Simulation summary

PBEsol predicts that the (110) surface of Ni3Sn2Sb2 in C2/m (11.4 Å film) has a mean nearest-neighbour (NN) spacing of 2.521 Å, a film thickness t from the outermost nuclear positions of 10.70 Å and a shortest interatomic distance of 2.461 Å.
r2SCAN gives monoclinic Ga4AlAs5 in Cm, #8 a theoretical bandgap energy of 1.4 eV. Experimentally, Al0.2Ga0.8As (alloy, F-43m) has a band gap of 1.76 eV (film, low temperature, -400 mV bias, photocurrent onset).
PBE gives the (0001) surface of Ni3Sn in P63/mmc (4.2 Å film) (remark: doubtful: it includes the strain energy of another functional's geometry) a surface energy per unit area of 1.3 J m⁻².
r2SCAN predicts that Y2PtZn in P4/mmm has a DOS near EF (about ±0.4 eV) of 0.547 states/eV per atom.
LDA gives a Zn-on-Ga substitution in rhombohedral Sc2InGaO6 in R3, #146 (substitution level 1/4) a theoretical largest gap near EF of 2.954 eV and a theoretical E_gap (HOMO-LUMO) of 0.000 eV.
PET-MAD-S 1.6 (machine-learned potential) predicts that the (0 1 0) surface plane of marcasite FeTe2 in Pnnm, #58 (film 9.2 angstroms in thickness) has a surface energy per unit area of 0.8 J m⁻².
PBE predicts that ilmenite-type MgTiO3 has a V/N of 11 Å³/atom. In experiments on it, the volume is 10.26 Å³/atom (diffraction).
PBE gives tetragonal FeCoMnNi in P4mm, #99 a V/N of 12 Å³/atom.